DFT results

Within DFT-PBEsol, W2NbCrN4 in P3m1 (-2% biaxial strain in the (0001) plane) is found to have a volume of 9 Å³/atom. Within GFN1-xTB (tight binding), 2H-Si0.5Ge0.5 (-2% uniaxial strain along [1-100]) is found to have a volume of 23 Å³/atom. Within PET-OMat-S (machine-learned potential), Ti2TaWRu4 in P4/mmm is found to have a volume of 15 Å³/atom. Within PET-OMat-S (machine-learned potential), CdMg3S2Se2 in Cmm2 is found to have a volume of 26 Å³/atom. Within MACE-MPA-0 (machine-learned potential), Ta3Ti2C5 in C2/m (+1.5% uniaxial strain along [010]) is found to have a volume of 11 Å³/atom. Within MACE-MPA-0 (machine-learned potential), ordered InGa0.5Al0.5O3 in Cm is found to have a volume of 12 Å³/atom. When ZnS (R3m) is measured, the volume is 19.85 Å³/atom (15-layer polytype, diffraction). Within DFT-PBE, 15R-zinc sulfide is found to have a volume of 20 Å³/atom. AsNbO4 in Pmn21 was studied in SevenNet-0+D3(BJ) (machine-learned potential), where its volume equals 14 Å³/atom.